O1-NiO2 (P-3m1), +1.5% biaxial strain in the (0001) plane, other dimensions held
functional: PBE+D3(BJ)
remark: without LO-TO splitting
top optical phonon: 613 cm-1

ordered GaP0.5As0.5 (P-4m2), at the lattice parameters of In2PAs
functional: PBEsol0
calculated band gap: 0.0 eV
experimental value: unstrained GaP0.5As0.5 (alloy, F-43m): band gap 2.0 eV (300 K)

Re2SeTe3 (P3m1)
functional: PBEsol
density of states within about 0.2 eV of the Fermi level: 0.928 states/eV per atom
spin polarisation near the Fermi level: 13.73 %

Ir2TlPb2 (P-3m1)
functional: PET-OMat-S (machine-learned potential)
volume: 23 Å³/atom

NaCuO (I4/mmm)
functional: RPBE
remark: doubtful: it includes the strain energy of another functional's geometry
energy of formation: -1.0 eV/atom

Li2SrTa2O7 (I4/mmm)
functional: LDA
remark: without LO-TO splitting
top optical phonon: 814 cm-1

TiNiSi2 (P4/mmm)
functional: SevenNet-l3i5 (machine-learned potential)
shear modulus (Hill average): 51.13 GPa
Young's modulus (Hill average): 135.3 GPa
elastic constant C11: 186.3 GPa
elastic constant C12: 79.84 GPa
elastic constant C13: 111.4 GPa
elastic constant C33: 176.9 GPa

Al2W3 (C2/m)
functional: PBEsol
density: 13.14 g/cm³
mean distance to the nearest neighbour: 2.678 Å
lattice constant a: 13.03 Å
lattice constant b: 4.366 Å
lattice constant c: 2.718 Å
β of the conventional cell: 98.13 °

Ge2Si (Imm2), pressure: 2 GPa
functional: PBEsol
hole mass (harmonic mean over directions): 0.126 m_e

cubic perovskite lead metastannate
functional: r²SCAN
remark: doubtful: it includes the strain energy of another functional's geometry
energy of formation: -1.6 eV/atom

ordered Si0.5Ge0.5 (P63/mmc)
functional: PBE
density of states within about 0.2 eV of the Fermi level: 0.371 states/eV per atom
shear modulus (Hill average): 26.58 GPa
Young's modulus (Hill average): 71.05 GPa
energy relative to the P3m1 structure: 315.0 meV/atom

ordered Ga0.5Al1.5S3 (R3)
functional: SCAN
calculated band gap: 2.2 eV

Be2RuPt (P4/mmm)
functional: PBEsol
volume: 11 Å³/atom

ZrCu (P4/nmm)
functional: WC
density of states within about 0.2 eV of the Fermi level: 0.604 states/eV per atom
mean Fermi velocity: 4.832 10⁵ m/s

Ti5MoN6 (C2/m), -3.6% uniaxial strain along [001], other dimensions held
functional: SCAN
calculated band gap: 0.0 eV

antifluorite dimagnesium plumbide, biaxial ε∥ = +1.5%, (001) plane
functional: PBEsol
volume: 27 Å³/atom
experimental value: unstrained Mg2Pb (Fm-3m): volume 26.38 Å³/atom (293 K, diffraction)

Ga2B2PSb3 (R3m)
functional: PBE
density of states within about 0.2 eV of the Fermi level: 0.077 states/eV per atom

Sn2GeSe6 (P-31m), at 3 GPa
functional: PBE+D3(BJ)
lowest optical phonon at the zone centre (negative if imaginary): 41.55 cm⁻¹

CaCd2AsBi (P3m1)
functional: PBEsol
energy of formation: -0.4 eV/atom

SnZr2Te6 (P-3m1)
functional: rev-vdW-DF2
density of states within about 0.2 eV of the Fermi level: 0.365 states/eV per atom

ordered Hf0.6Zr0.4C (R-3m), uniaxial [0001] strain of -1%
functional: SCAN
density of states within about 0.2 eV of the Fermi level: 0.128 states/eV per atom

Ge3C (P-3m1)
functional: PET-OMat-S (machine-learned potential)
energy of formation: 0.5 eV/atom

WSSe (R3m)
functional: HSE06@PBE
calculated band gap: 1.3 eV
experimental value: WSSe (R3m): optical gap 1.84 eV (film, 1 layer, photoluminescence band centre)

ordered Sc0.5In0.5N (R-3m), uniaxial [1-100] strain of +3%
functional: PBEsol
volume: 12 Å³/atom

InAlN2 (P3m1), +0.5% uniaxial strain along [0001]
functional: PBEsol
energy relative to the unstrained cell: 0.283 meV/atom
uniaxial stress, positive in tension: 1.433 GPa

Mo2Ir (Fm-3m), at 3 GPa
functional: LDA
density of states within about 0.2 eV of the Fermi level: 0.960 states/eV per atom
mean Fermi velocity: 3.876 10⁵ m/s

Sr2MnO3Cl (P4/nmm), spins antiparallel between neighbouring (100) planes
functional: PBEsol
density: 4.851 g/cm³
mean distance to the nearest neighbour: 2.247 Å

PbCd3Te4 (R3m)
functional: r²SCAN
mean electron mass: 0.19 m_e

ordered NaIn0.5Al0.5 (F-43m)
functional: SevenNet-l3i5 (machine-learned potential)
lowest optical phonon at the zone centre (negative if imaginary): 118.8 cm⁻¹

ordered Sn0.625Si0.375 (P3m1)
functional: MACE-MPA-0 (machine-learned potential)
shear modulus (Hill average): 16.56 GPa
Young's modulus (Hill average): 45.03 GPa
elastic constant C11: 73.50 GPa
elastic constant C12: 42.70 GPa
elastic constant C13: 39.34 GPa
elastic constant C33: 91.56 GPa

InAl4PN6 (P3m1)
functional: LDA
density of states within about 0.4 eV of the Fermi level: 0.080 states/eV per atom

fcc gold, uniaxial [001] strain of +1.6%
functional: r2SCAN+D3(BJ)
volume: 18 Å³/atom
experimental value: unstrained Au (Fm-3m): volume 16.96 Å³/atom (diffraction)